Compound, Symmetry, Case, Method, Remark, top zone-centre optical mode [cm⁻¹], expt.
Pb3La5, "P63/mcm, hexagonal", -, PET-MAD-S 1.6 (machine-learned potential), without LO-TO splitting, 119, -
Ir3LaGe2, "P6/mmm, hexagonal", -, PBE, without LO-TO splitting, 257, -
Mg4GeSnO8, "P3m1, trigonal", -, rigid-ion Morse (force field), without LO-TO splitting, 880, -
Pt4LuP2, "P42/mnm, tetragonal", -, SevenNet-l3i5 (machine-learned potential), without LO-TO splitting, 370, -
Cu3In2GaO6, C2/m, -, MACE-MPA-0 (machine-learned potential), without LO-TO splitting, 644, -
ordered CdSe0.2Te0.8, "R3m, rhombohedral", -, PET-OMAD-S (machine-learned potential), without LO-TO splitting, 183, -
HfSrP2, "R-3m, rhombohedral", -, revPBE, without LO-TO splitting, 318, -
SnZr3Ba4O12, "P4/mmm, tetragonal", -1% biaxial strain in the (001) plane, PBEsol, without LO-TO splitting, 705, -
Al2In, "P-3m1, trigonal", -, SevenNet-l3i5 (machine-learned potential), doubtful: it relaxed to a cell whose proportions differ from the given one's by over 8%; without LO-TO splitting, 221, -
ordered Ga0.5Al0.5N, "R3m, rhombohedral", +1% biaxial strain in the (0001) plane, LDA, without LO-TO splitting, 716, -
AgAu3Sb, "P2/m, monoclinic", -, PET-OMat-S (machine-learned potential), without LO-TO splitting, 144, -
In3GaAs4, R3m, -, PBEsol, without LO-TO splitting, 246, -
ReTi, "Cmmm, orthorhombic", -, LDA, without LO-TO splitting, 282, -
ordered Sn0.25Si0.75, "Fmm2, orthorhombic", +3% uniaxial strain along [001], LDA, without LO-TO splitting, 475, -
BiSbSeTe2, "R3m, rhombohedral", -, PET-MAD-S 1.6+D3(BJ) (machine-learned potential), without LO-TO splitting, 175, -
SnTiCa2O6, "P4/mmm, tetragonal", -, MACE-MPA-0 (machine-learned potential), without LO-TO splitting, 807, -
Ni2MnSi, "Fm-3m, cubic", -, PBEsol, without LO-TO splitting, 291, -
AlGa2Sc3N6, "Cm, monoclinic", -, PET-OMat-S (machine-learned potential), without LO-TO splitting, 734, -
marcasite FeTe2, -, +1% uniaxial strain along [010], PBE, without LO-TO splitting, 262, -
ordered GaP0.25As0.75, "Amm2, orthorhombic", -, GFN1-xTB (tight binding), without LO-TO splitting, 293, -
Al2Ga2Sb3As, "R3m, rhombohedral", -, PBE, without LO-TO splitting, 341, -
MoNbN2, "P63/mmc, hexagonal", -, LDA, without LO-TO splitting, 619, -
ZnHgS2, P-4m2, +0.75% uniaxial strain along [100], Stillinger-Weber (force field), without LO-TO splitting, 441, -
lonsdaleite Ge, -, +2% uniaxial strain along [11-20], rev-vdW-DF2, without LO-TO splitting, 267, "unstrained Ge (4-layer polytype, P63/mmc): highest zone-centre phonon = 299 cm⁻¹ (powder, Raman)"
D022 TaAl3, I4/mmm, -2% uniaxial strain along [001], EAM (force field), without LO-TO splitting, 275, -
GaInScN3, "P3m1, trigonal", +0.75% uniaxial strain along [1-100], PBE, without LO-TO splitting, 641, -
MoTe2, -, "nanosheet, -1% biaxial strain in its plane", Stillinger-Weber (force field), without LO-TO splitting, 330, -
GeSi5, I-4m2, "-1.5% biaxial strain in the (110) plane, other dimensions held", GFN1-xTB (tight binding), without LO-TO splitting, 466, -
YScB4N6, Cm, -, PET-OMAD-S (machine-learned potential), without LO-TO splitting, 1067, -
MoS2, -, nanosheet, REBO (force field), without LO-TO splitting, 503, -
CdAl2HfO6, P-3m1, -, PBE, without LO-TO splitting, 915, -
CdMgSSe, Pmm2, -, r2SCAN, without LO-TO splitting, 331, -